Hf2GeSiO8 in Cmm2 | PBEsol | theoretical smallest direct gap 2.760 eV
Ba2ZrSnO6 in P4/mmm, -1.2% biaxial strain in the (110) plane | PBEsol | theoretical smallest direct gap 3.772 eV; vs experiment: unstrained BaZr0.5Sn0.5O3 (alloy, Pm-3m): band gap = 4.2 eV (UV-vis diffuse reflectance at room temperature)
cubic CsO4Cl, +0.8% biaxial strain in the (001) plane | GLLB-SC | theoretical smallest direct gap 9.831 eV
zinc-blende SiGe | HSE06 | theoretical smallest direct gap 2.508 eV
SnSiSe4 in C2 | RPBE | theoretical smallest direct gap 1.111 eV
NaLaO2 in R-3m | rSCAN | theoretical smallest direct gap 4.866 eV
AlGa2N3 in Cc, -1.5% uniaxial strain along [100] | GW (G₀W₀@PBE) | theoretical smallest direct gap 3.820 eV; vs experiment: AlGa2N3 (alloy, P63mc): band gap = 4.09 eV (film, photoluminescence peak)
β-GaS in P63/mmc, started as P63/mmc | GW (G₀W₀@PBE) | theoretical smallest direct gap 2.930 eV; vs experiment: smallest direct gap = 3.05 eV
BaSnTi2O6 in P4mm | PBE | theoretical smallest direct gap 2.061 eV
AlAs | GW (G₀W₀@LDA) | theoretical smallest direct gap 2.553 eV; vs experiment: smallest direct gap = 3.02 eV (300 K)
ScSb3Se2Te4, two-dimensional crystal, +1.2% uniaxial strain in its plane, at right angles to a shortest lattice vector | PBE | theoretical smallest direct gap 0.929 eV
CaPbHf2O6 in P4/mmm | PBE | theoretical smallest direct gap 3.152 eV
TiPtS4 in P2/m | PBEsol | theoretical smallest direct gap 0.542 eV
LiInHf2O6 in R3 | WC | theoretical smallest direct gap 3.890 eV
K2PdC2 in P-3m1 | HSE06 | theoretical smallest direct gap 2.268 eV; vs experiment: smallest direct gap = 2.55 eV (powder, diffuse reflectance)
InGa2AlO6 in Cm, -0.75% biaxial strain in the (010) plane | optB88-vdW | theoretical smallest direct gap 2.067 eV
Al2ScInN4 in P2/m, +2.4% uniaxial strain along [001] | GW (G₀W₀@PBEsol) | theoretical smallest direct gap 3.029 eV
WMo3S6Se2 in P-6m2 | optB88-vdW | theoretical smallest direct gap 0.868 eV
AlSb in F-43m | HSE06 | theoretical smallest direct gap 2.281 eV; vs experiment: smallest direct gap = 2.22 eV (300 K, optical)
Zn2STe in R3m, +1.5% uniaxial strain along [0001] | PBEsol | theoretical smallest direct gap 0.225 eV
In2PAs in R3m, +2.4% biaxial strain in the (0001) plane | PW91 (remark: doubtful: the gap is so narrow that the bands may be crossed or inverted) | theoretical smallest direct gap 0.083 eV
SnGeSi2O8 in P1, +1.2% biaxial strain in the (001) plane | HSE06@PBE | theoretical smallest direct gap 5.052 eV
InGa3N4 in Pm | PBE0@PBE | theoretical smallest direct gap 2.604 eV; vs experiment: InGa3N4 (alloy, P63mc): band gap = 2.55 eV (film, 105 nm, 295 K, optical transmission)
Ga2InBN4 in Cm | HSEsol | theoretical smallest direct gap 2.251 eV
SnS2 in Fd-3m, +0.8% uniaxial strain along [111] | PBE0@PBE | theoretical smallest direct gap 2.820 eV; vs experiment: unstrained SnS2 (CdI2 type, P-3m1): smallest direct gap = 2.88 eV (single crystal, forbidden direct transitions, optical absorption)
CdMg2ZnO4 in Amm2, +2.4% biaxial strain in the (001) plane | HSE06@PBE | theoretical smallest direct gap 3.018 eV
CdZn2O3 in Cm, -1% uniaxial strain along [010] | PW91 | theoretical smallest direct gap 0.210 eV
Cs2O in R-3m, -2% biaxial strain in the (0001) plane | r²SCAN | theoretical smallest direct gap 1.280 eV; vs experiment: unstrained Cs2O (R-3m): smallest direct gap = 2.2 eV (powder, 4.2 K, optical absorption)
GaAlN2 in P3m1, +1% biaxial strain in the (0001) plane, other dimensions held | HSE06@PBE | theoretical smallest direct gap 4.055 eV
chalcopyrite MgSiN2 in I-42d, at 7.5 GPa | LAK | theoretical smallest direct gap 4.736 eV; vs experiment: MgSiN2 (Pna21): smallest direct gap = 6.35 eV (film, optical transmittance)
CuPt-ordered GaAlAs2, -0.75% uniaxial strain along [0001] | PBEsol0 (remark: doubtful: the k-mesh, or the interpolation on it, may be too coarse) | theoretical smallest direct gap 2.196 eV
CsPbClI2 in Pmmm | GW (G₀W₀@PBE) | theoretical smallest direct gap 3.647 eV